## perovskite YCrO3
RPBE results
remark: not the ground state
magnetic moment: 0.60 μB per atom

## D022 TiAl3, (100) face, film thickness 11.5 Å
DFT-LDA results
density of states within about 0.2 eV of the Fermi level: 0.643 states/eV per atom

## cubic Ba2LiOsO6 (space group #225)
r2SCAN meta-GGA results
remark: doubtful
density of states within about 0.4 eV of the Fermi level: 0.326 states/eV per atom
spin polarisation near the Fermi level: 80.60 %

## beta-PbO, atomically thin sheet, 1-layer slab
PBE+D3(BJ) results
mean distance to the nearest neighbour: 2.246 Å
height between the outermost atoms: 2.723 Å
lattice constant a: 4.783 Å
lattice constant b: 5.607 Å

## triclinic Ca4Hf3SnO12 (space group #2)
SevenNet-l3i5+D3(BJ) (machine-learned potential) results
transverse speed of sound in a polycrystal: 3.650 km/s
elastic Debye temperature: 518.8 K

## trigonal Na6S5O (space group #157), neutral missing Na atom (11-fold site), 36-atom host supercell, chemical potentials taken from the elemental phases
DFT (PBEsol) results
formation energy: 2.03 eV

## zinc-blende GaAs (space group #216), (110) face, film thickness 4.1 Å
r2SCAN meta-GGA results
ionization energy: 5.52 eV
expt.: ionisation energy 5.5 eV (zinc blende, single crystal, (110) face, cleaved in UHV)

## orthorhombic W2MoSi6 (space group #21), (001) face, film thickness 13.2 Å
DFT (PBE) results
remark: doubtful: it includes the strain energy of another functional's geometry
surface energy: 2.00 J/m²

## Nb3Sb (space group Pm-3n), As substituting for Sb, 1 in 8
DFT (PBEsol) results
substitution energy: -0.18 eV

## CsAgBr2 (space group P21/m), S substituting for Br (4-fold site), 1 in 16
PET-OMat-S (machine-learned potential) results
substitution energy: 1.44 eV

## W4Ag (space group I4/mmm), (110) surface, 4.6 Å film
DFT (PBEsol) results
mean distance to the nearest neighbour: 2.520 Å
distance between the film's outermost nuclei: 3.113 Å
shortest distance between two atoms: 2.431 Å

## wolframite-type ScTaO4 (space group #13), (010) face, film thickness 11.3 Å
B3LYP results
electron affinity: 2.26 eV

## hexagonal TiMo3S8 (space group #187), neutral Mo-on-S antisite defect (site 2 of 4), 36-atom host supercell, chemical potentials taken from the elemental phases
DFT-LDA results
remark: doubtful: it includes the strain energy of another functional's geometry
formation energy: 4.08 eV

## orthorhombic Ca2PtZn (space group #38), (010) face, film thickness 4.2 Å
BLYP results
density of states within about 0.2 eV of the Fermi level: 0.391 states/eV per atom

## cubic RbCsPtI6 (space group #216), Sr on the Rb site, 1 out of 4
DFT (PBEsol) results
remark: doubtful
substitution energy: -1.46 eV

## monoclinic ZnWO4 (space group #13), Cl on the O site (2-fold site), 1 out of 16
r2SCAN+rVV10 results
remark: doubtful: it includes the strain energy of another functional's geometry
substitution energy: 3.39 eV

## tetragonal ordered ZrGe0.5Si0.5O4 (space group #82), Ta on the Zr site (site 2 of 2), 1 out of 4
HSE06 hybrid DFT results
calculated widest gap near the Fermi level: 3.443 eV
calculated gap between filled and empty levels: 1.924 eV
net spin moment of the cell: 1 μB
largest spin moment on one atom: 0.773 μB

## tetragonal ordered W0.5Mo0.5O3 (space group #99), neutral Mo-on-W antisite defect, 32-atom host supercell, chemical potentials taken from the elemental phases
DFT (PBE) results
remark: doubtful
formation energy: 0.96 eV

## Li7TaO6 (space group R3), N substituting for O (6-fold site), 8.33% N
DFT (PBEsol) results
lattice constant a: 5.569 Å
lattice constant c: 14.61 Å
mean distance from the doped site to its 6 nearest neighbours: 2.063 Å
change in volume per atom: 1.316 %

## cubic B4As3N (space group #215)
DFT-LDA results
transverse speed of sound in a polycrystal: 5.479 km/s
elastic Debye temperature: 803.5 K

## tetragonal ordered Ta0.5Nb0.5C (space group #123), (110) face, film thickness 8.9 Å
DFT (PBEsol) results
mean distance to the nearest neighbour: 2.127 Å
distance between the film's outermost nuclei: 6.779 Å
shortest distance between two atoms: 2.034 Å

## R8 Si (space group #148)
DFT (PBE) results
calculated band gap: 0.00 eV
expt.: Si (diamond structure, Fd-3m): band gap 1.12 eV

## orthorhombic YSc2Sb3 (space group #71)
MACE-MPA-0 (machine-learned potential) results
transverse speed of sound in a polycrystal: 2.620 km/s
elastic Debye temperature: 288.4 K

## orthorhombic ordered LaNi2Si1.5Ge0.5 (space group #38)
revPBE results
remark: doubtful: it includes the strain energy of another functional's geometry
energy of mixing from LaNi2Ge2 and LaNi2Si2 in the I4/mmm structure: -1.634 meV/atom

## PtGe2 (space group Pnnm), neutral Pt vacancy, 24-atom cell, Ge-rich
SCAN results
remark: doubtful: it includes the strain energy of another functional's geometry
formation energy: 1.58 eV

## WNbS3Te (space group P3m1), neutral W vacancy, 24-atom cell
PBE+D3(BJ) results
remark: doubtful
density of states within about 0.4 eV of the Fermi level: 0.807 states/eV per atom

## tetragonal RuCo3Al4 (space group #123), (110) face, film thickness 4.1 Å
DFT (PBEsol) results
surface energy: 2.55 J/m²

## rhombohedral ordered Cd0.2Zn0.8Se (space group #160), (11-20) face, film thickness 8.1 Å
SCAN results
ionization energy: 5.98 eV

## orthorhombic Fe2Ni3 (space group #71)
WC results
magnetic moment: 1.42 μB per atom
expt.: Fe0.4Ni0.6 (alloy, Fm-3m): saturation moment per atom 1.5 μB (magnetisation)

## cubic ordered Ba0.5Sr0.5 (space group #221), K on the Ba site, 1 out of 16
DFT (PBE) results
substitution energy: 0.38 eV

## orthorhombic PbHfO3 (space group #55)
HSE06 hybrid DFT results
calculated widest gap near the Fermi level: 3.741 eV
calculated gap between filled and empty levels: 3.741 eV
expt.: band gap 3.4 eV (perovskite, optical measurement)

## tetragonal RuNiGe2 (space group #123), (110) face, film thickness 6.5 Å
DFT (PBE) results
density of states within about 0.2 eV of the Fermi level: 0.664 states/eV per atom